In4AsSb3 (C2/m), (010) surface, 6.2 Å film
functional: DFT-LDA
remark: doubtful: it includes the strain energy of another functional's geometry
surface energy: 0.7 J/m²

Cd2HgSeTe2 (I-4m2)
functional: GGA-PBEsol
shear modulus (Hill average): 14.21 GPa
Young's modulus (Hill average): 38.56 GPa
Poisson's ratio (Hill average): 0.356
longitudinal speed of sound in a polycrystal: 3.127 km/s
transverse speed of sound in a polycrystal: 1.477 km/s
elastic Debye temperature: 155.4 K

AgCu3 (110) (Imma), 7.9 Å film
functional: HSE06 hybrid DFT
remark: doubtful: it includes the strain energy of another functional's geometry
surface energy: 1.3 J/m²

BaCu2Se2 (11-20) (P-3m1), 8.3 Å film
functional: r2SCAN meta-GGA
calculated smallest direct gap: 1.270 eV
experiment: BaCu2Se2 (Pnma): optical gap 1.8 eV (roughly, at room temperature, by optical transmission and diffuse reflectance, on a polycrystal)

magnesium sesquicarbide (010) (C2/m), 9.3 Å film
functional: HSE03
calculated smallest direct gap: 2.450 eV

Zr6RuTe2 (P-62m)
functional: GGA-PBEsol
density of states within about 0.4 eV of the Fermi level: 0.807 states/eV per atom
shear modulus (Hill average): 60.44 GPa
Young's modulus (Hill average): 156.3 GPa
elastic constant C11: 202.7 GPa
elastic constant C12: 92.03 GPa
elastic constant C13: 90.12 GPa

Rb2AgRhCl6 (Fm-3m)
functional: vdW-DF
mean electron effective mass: 0.44 electron masses

La2NiRuO6 (P21/c), Sb substituting for Ni, 1 in 4
functional: HSE06 hybrid DFT
remark: doubtful: the k-mesh, or the interpolation on it, may be too coarse
calculated gap between filled and empty levels: 0.051 eV

ordered Mg0.5Cd0.25Hg0.25Te (I-4), substitutional antimony impurity at the tellurium site (Sb_Te), 1 in 16
functional: HSE06 hybrid DFT
remark: doubtful
net spin moment of the cell: 1 μB
largest spin moment on one atom: 0.289 μB

VPd12 (Im-3), substitutional platinum impurity at the palladium site (Pt_Pd), 8.33% Pt
functional: HSE06 hybrid DFT
density of states within about 0.4 eV of the Fermi level: 0.804 states/eV per atom

ordered K0.5Rb1.5Al2As2O (P1)
functional: PBEsol+D3(BJ)
remark: doubtful: it includes the strain energy of another functional's geometry
energy of mixing from Rb2Al2As2O and K2Al2As2O in the C2/m structure: 2.837 meV/atom

CsRb2Au3Sb2 (R-3m)
functional: DD-RSH-CAM
calculated band gap: 1.9 eV